orthorhombic Ag2O2Pd in Immm, r2SCAN-optimized structure by HSE => calculated Eg^dir 2.24 eV
MgB4 in Pnma by r2SCAN0 => calculated Eg^dir 1.83 eV
orthorhombic O7Re2 in P212121 by HSE06+D3 (remark: D3 may have made this false) => calculated Eg^dir 4.36 eV
NaAsSe2 in Pbca by PBE0 => calculated Eg^dir 2.49 eV [experiment: NaAsSe2 (Pc): optical gap = 1.87 eV (roughly, from a Tauc plot that assumes a direct gap, at room temperature, by diffuse reflectance, on a powder)]
monoclinic LaO4P in P21/c, r2SCAN-optimized structure by LC-ωPBE => calculated Eg^dir 13.36 eV [experiment: optical gap = 8.0 eV (host exciton creation energy near 10 K)]
triclinic BaI4O12Pd in P1, r2SCAN-optimized structure by r2SCANh => calculated Eg^dir 3.42 eV [experiment: band gap = 1.97 eV (UV-vis diffuse reflectance)]
beta-MgMoO4 by optB86b-vdW => calculated Eg^dir 3.68 eV [experiment: optical gap = 4.97 eV (the energy at which the edge's Urbach tails converge, from 100 to 500 K, by optical absorption, on a single crystal)]
monoclinic CoPS3 in C2/m by HSE06+D3 (remark: D3 may have made this false) => calculated Eg^dir 2.80 eV
monoclinic InKS2 in C2/c, geometry from r2SCAN plus rVV10 nonlocal correlation by LC-ωPBE => calculated Eg^dir 8.25 eV
orthorhombic BiIO4 in Pca21, geometry from r2SCAN plus rVV10 nonlocal correlation by PBE0 => calculated Eg^dir 4.52 eV
alpha-Cr2O3 by r2SCAN0 => calculated Eg^dir 6.16 eV [experiment: Cr2O3 (corundum, R-3c): smallest direct gap = 3.2 eV (film, 300 K, UV-Vis-IR absorption)]
In4Te3 in Pnnm by PBE0 => calculated Eg^dir 1.22 eV [experiment: band gap = 0.48 eV (In4Se3 type, orthorhombic, direct)]
LiGaO2 in Pna21, on the r2SCAN structure by evGW0 => calculated Eg^dir 6.54 eV [experiment: band gap = 5.6 eV (orthorhombic)]
ferroelectric NNaO2 by r2SCAN0 => calculated Eg^dir 5.74 eV [experiment: optical gap = 3.14 eV (293 K)]
cubic BSb in F-43m, r2SCAN-optimized structure by G0W0@PBE => calculated Eg^dir 3.18 eV
tetragonal PbTe3Tl4 in I4/mcm by B3LYP => calculated Eg^dir 1.11 eV [experiment: band gap = 0.19 eV (tetragonal, single crystal, ellipsometry / UV-vis diffuse reflectance)]